Computed values

compound & symmetry & case & functional & result & experimental value \\
\hline
monoclinic Li$_{8}$ZrW$_{6}$N$_{12}$ & C2/m, no. 12 & - & r²SCAN & free path beyond which half of the heat is carried at 300 K by the Boltzmann equation in r2SCAN 70.8 nm; share of the heat-carrying phonons' scattering that is by four-phonon collisions at 300 K by the Boltzmann equation in r2SCAN 3.7 % & - \\
LiSi3As3 & Cmc21 & - & HSE & calculated band gap 1.19 eV & - \\
tetragonal CaHgTi$_{2}$O$_{6}$ & P4$_{2}$/nmc, no. 137 & - & r²SCAN & net moment 0.00 μB per atom & - \\
CaAs2O6 & P-31m & temperature: 300 & r2SCAN+rVV10 & lattice thermal conductivity in its best direction at 300 K by the Boltzmann equation in r2SCAN 23.18 W/(m K); mean lattice thermal conductivity with one isotope of each element at 300 K by the Boltzmann equation in r2SCAN 18.56 W/(m K); share of the heat-carrying phonons' scattering that is by four-phonon collisions at 300 K by the Boltzmann equation in r2SCAN 2.9 %; free path beyond which half of the heat is carried at 300 K by the Boltzmann equation in r2SCAN 38.1 nm; lattice thermal conductivity along a at 300 K by the Boltzmann equation in r2SCAN 23.18 W/(m K); lattice thermal conductivity along b at 300 K by the Boltzmann equation in r2SCAN 23.18 W/(m K) & - \\
tetragonal Mg$_{2}$CoGaGe$_{2}$ & P$\bar{4}$m2, no. 115 & - & r²SCAN & density 5.45 g/cm³; energy above competing phases 149 meV/atom; states at Fermi level 0.36 per eV per atom & - \\
zincblende aluminium nitride & - & temperature: 300 & r²SCAN & lattice thermal conductivity along c at 300 K by the Boltzmann equation in r2SCAN 312.63 W/(m K) & AlN (P63mc): thermal conductivity = 285 W/(m K) (295 K) \\
wurtzite beryllium telluride & P6$_{3}$mc, no. 186 & - & HSE & calculated band gap 2.92 eV & BeTe (F-43m): band gap = 2.8 eV (indirect) \\
Si2TeS3 & P21 & (001) surface & r2SCAN+rVV10 & ionization potential 5.98 eV & - \\
Cs2RbH3 & P-3m1 & element: H & r2SCAN, harmonic & root-mean-square displacement of H along one axis at 298 K by r2SCAN 0.229 Å & - \\
hexagonal WRuB$_{4}$ & P$\bar{6}$m2, no. 187 & - & r²SCAN & shear modulus 223 GPa; Young's modulus 540 GPa & - \\
intermetallic Rh3AlBi2 & P6_3/mcm, #193 & - & r²SCAN & energy of formation -0.17 eV per atom & - \\
monoclinic Cu$_{2}$NiTiO$_{4}$ & C2/m, no. 12 & - & r2SCAN+U & energy of formation -1.76 eV per atom & - \\